First-principles data

With PET-OMat-S+D3(BJ) (machine-learned potential), we obtain for ordered Ga$_{0.75}$Al$_{0.25}$N (space group #8) (biaxial ε$_{∥}$ = +2%, (001) plane) a strain energy per atom of 9.113 meV per atom and a mean in-plane stress (negative in compression) of 6.327 GPa.

Calculations on Fe5Ni (space group Cmmm) with optB88-vdW yield a net spin moment of 2.26 μ_B/atom.

With r²SCAN, we obtain for bcc In a DOS within ~0.2 eV of E$_{F}$ of 0.459 states/eV per atom, an avg. Fermi velocity v$_{F}$ of 15.46 10⁵ m/s, a c$_{11}$ of 37.71 GPa, a c$_{12}$ of 43.91 GPa and a c$_{44}$ of 6.11 GPa.

Calculations on GeSi5N8 (space group R-3m) (+1.5% biaxial strain in the (0001) plane, other dimensions held) with PBEsol yield a minimum optical phonon frequency ω$_{min}$ at the Γ point (imaginary modes negative) of 210.9 cm-1, a relative permittivity ε$_{r}$ (electronic contribution, averaged over directions) of 5.671, a mean long-wavelength refractive index of 2.381 and an optical birefringence (extraordinary minus ordinary) of 0.004.

With HSE06, we obtain for In2ClI (space group Amm2) (+3.6% biaxial strain in the (001) plane) a calculated minimum direct energy gap of 1.846 eV.

Calculations on Ag$_{9}$InGaBi (space group #156) with PW91 (remark: doubtful: it includes the strain energy of another functional's geometry) yield a ΔH$_{f}$ of 0.03 eV/atom.

Calculations on Mg$_{6}$ZnS$_{7}$ (space group #166) with r2SCAN+D3(BJ)-ATM yield a conduction-band effective mass of 0.44 m₀.

With r²SCAN, we obtain for Pt$_{8}$PI (space group #81) a DOS within ~0.2 eV of E$_{F}$ of 0.405 states/eV per atom.

Calculations on LiAlSn$_{2}$O$_{6}$ (space group #146) with MACE-MPA-0 (machine-learned potential) yield a minimum optical phonon frequency ω$_{min}$ at the Γ point (imaginary modes negative) of 138.6 cm-1.

With LDA, we obtain for NiAuIn (space group #156) a DOS within ~0.2 eV of E$_{F}$ of 0.489 states/eV per atom.

With LDA, we obtain for HfSe2 (space group Fm-3m) a mass density of 8.466 g/cm^3, an average nearest-neighbour interatomic distance of 2.778 Å, a lattice parameter along the a axis of 6.415 Å and an average distance from the Se site to its 4 nearest neighbors of 2.778 Å. When HfSe2 (P-3m1) is measured, the density is 7.46 g/cm³.

Calculations on NaCdP (space group #186) with PET-OMAD-S+D3(BJ) (machine-learned potential) yield a volume per atom of 23.6 Å³/atom.

Calculations on Rb$_{2}$BiNbO$_{6}$ (space group #225) with r²SCAN yield a polycrystalline longitudinal sound velocity of 6.581 km/s, a transverse wave speed c$_{T}$ in a polycrystalline solid of 3.988 km/s and a Debye temperature Θ$_{D}$ from the average sound velocity of 543.9 K.

With PET-OMat-S (machine-learned potential), we obtain for hcp Al an energy relative to fcc of 31.84 meV per atom.

Calculations on AgInSn$_{2}$ (space group #187) (-2% uniaxial deformation along [11$\bar{2}$0]) with PET-OMat-S (machine-learned potential) yield a volume per atom of 27.1 Å³/atom.

Calculations on ordered W$_{0.5}$Mo$_{0.5}$ (space group #40) with PBE yield a ΔH$_{f}$ of 0.08 eV/atom.

With LDA, we obtain for ordered Hf$_{0.25}$Zr$_{0.75}$S$_{0.5}$Se$_{1.5}$ (space group #6) (+3% uniaxial deformation along [010]) a calculated electronic band gap of 0.15 eV.

Calculations on Na$_{2}$LiScCl$_{6}$ (space group #225) with PET-OMat-S (machine-learned potential) yield a volume per atom of 24.8 Å³/atom.

With PBE, we obtain for TiTa$_{2}$NbC$_{4}$ (space group #10) (-1.6% uniaxial deformation along [010]) a volume per atom of 10.9 Å³/atom.

Calculations on a 2D sheet of SnCl$_{2}$ (lattice parameters set to PbCl$_{2}$ values) with PBEsol yield an ionisation energy of 6.58 eV.

With PBEsol, we obtain for WTiV$_{2}$O$_{8}$ (space group #10) (at 2 GPa) a net spin moment of 0.28 μ_B/atom.

Calculations on Al$_{2}$S$_{3}$ (space group #167) with LDA yield a volume per atom of 16.7 Å³/atom.

Calculations on WTi$_{3}$Si$_{4}$ (space group #25) (at 4 GPa) with r²SCAN yield a DOS within ~0.2 eV of E$_{F}$ of 0.429 states/eV per atom.

With PET-MAD-S 1.6 (machine-learned potential), we obtain for WGe$_{2}$ (space group #139) (at 4.5 GPa) a volume per atom of 14.7 Å³/atom.

Calculations on tau-AlMn (space group #123) with r²SCAN yield a DOS within ~0.2 eV of E$_{F}$ of 0.697 states/eV per atom, an avg. Fermi velocity v$_{F}$ of 4.537 10⁵ m/s, a spin polarisation in the vicinity of the Fermi level of -38.58 % and a largest single-site spin moment (m$_{max}$) of 3.215 Bohr magnetons. When AlMn (τ, P4/mmm) is measured, the ordered moment is 1.94 μB (for Mn).

With PBEsol, we obtain for HfSiO$_{4}$ (space group #3) a volume per atom of 15.5 Å³/atom. In the lab, HfSiO4 (I41/amd) shows a volume of 10.73 Å³/atom (diffraction).

Calculations on InSn$_{2}$NbO$_{6}$ (space group #123) with r²SCAN (remark: doubtful) yield an orientationally averaged effective hole mass (harmonic average) of 0.672 m₀.

With PBE, we obtain for Zr$_{2}$Al$_{3}$C$_{4}$ (space group #194) (biaxial ε$_{∥}$ = -2%, (11$\bar{2}$0) plane) a volume per atom of 11.7 Å³/atom.

With mBJ, we obtain for ordered In$_{0.75}$Al$_{0.25}$Sb$_{0.5}$As$_{0.5}$ (space group #5) (biaxial ε$_{∥}$ = +0.8%, (100) plane) a calculated electronic band gap of 0.71 eV.

Calculations on HfSn2O6 (space group P-3m1) with PBEsol yield a mass density of 8.700 g/cm^3, an average nearest-neighbour interatomic distance of 2.175 Å, a lattice parameter along the a axis of 3.527 Å, a lattice constant c of 9.069 Å and an average distance from the Sn site to its 8 nearest neighbors of 2.202 Å.

Calculations on TaVS$_{5}$ (space group #10) (at 6 GPa) with PBEsol yield a largest V–ligand distance in the first coordination shell of 2.602 Å and a ΔV/V of -12.60 %.

Calculations on rocksalt ScN (biaxially strained by +3% in the (111) plane, cell otherwise fixed) with PBEsol yield a minimum optical phonon frequency ω$_{min}$ at the Γ point (imaginary modes negative) of 233.0 cm-1.